{"formula": "Rb5AgO2Te", "sg": "P4/mmm", "xc": "LAK", "theoretical lowest direct band-gap energy E_dir [eV]": 1.399}
{"formula": "Sn2ZrSe6", "sg": "R-3", "xc": "rVV10", "lowest q = 0 optical phonon frequency ν_opt (minus sign if imaginary) [1/cm]": -26.35}
{"formula": "Mg5CdPt4Au2", "sg": "I4/mmm", "case": "at 15 GPa", "xc": "DFT (PBEsol)", "theoretical VBM–CBM gap [eV]": 0.00}
{"formula": "MnGaSi", "sg": "I4/mmm", "case": "-1% biaxial strain in the (001) plane", "xc": "hybrid DFT (HSE06)", "N(E) within ~0.2 eV of EF [states/eV per atom]": 0.216, "strain energy [meV/atom]": 3.008, "avg. in-plane stress (+ = tension) [GPa]": -3.667}
{"formula": "Sr2PbSnO6", "sg": "P21/c", "xc": "DFT (r2SCAN)", "remark": "without LO-TO splitting", "top zone-centre optical mode [1/cm]": 673}
{"formula": "InGa3Al4P8", "sg": "R3m", "xc": "DFT (PBEsol)", "me* [m0]": 0.36}
{"formula": "Zr5Ru3", "sg": "P4/mmm", "case": "-2.25% uniaxial strain along [110], other dimensions held", "xc": "hybrid DFT (HSE06)", "N(E) within ~0.2 eV of EF [states/eV per atom]": 0.517, "strain energy [meV/atom]": 8.081, "longitudinal stress in uniaxial tension (+) or compression (−) [GPa]": -6.372}
{"formula": "CrAl4", "sg": "Im-3m", "xc": "AM05", "remark": "without LO-TO splitting", "top zone-centre optical mode [1/cm]": 431}
{"formula": "Sc8Zr2LiZn", "sg": "I4/mmm", "xc": "HSEsol", "cell volume per atom [Å³ per atom]": 22.4}
{"formula": "MoPdGe", "sg": "P-62m", "case": "on the lattice of TiPdGe", "xc": "DFT (r2SCAN)", "mean NN distance [Å]": 2.560, "mean bond length between the Mo site and its 11 nearest neighbours [Å]": 2.853}
{"formula": "MgBe2Se3", "sg": "Cc", "xc": "r2SCAN+D4", "direction-averaged optical dielectric constant": 5.153, "n_avg (long-wavelength limit, mean over directions)": 2.270}
{"formula": "hexagonal close-packed Mg", "case": "-1.2% uniaxial strain along [11-20]", "expt.": "unstrained Mg (P63/mmc): volume 23.79 Å³/atom (diffraction)", "xc": "MS-B86bl", "cell volume per atom [Å³ per atom]": 23.2}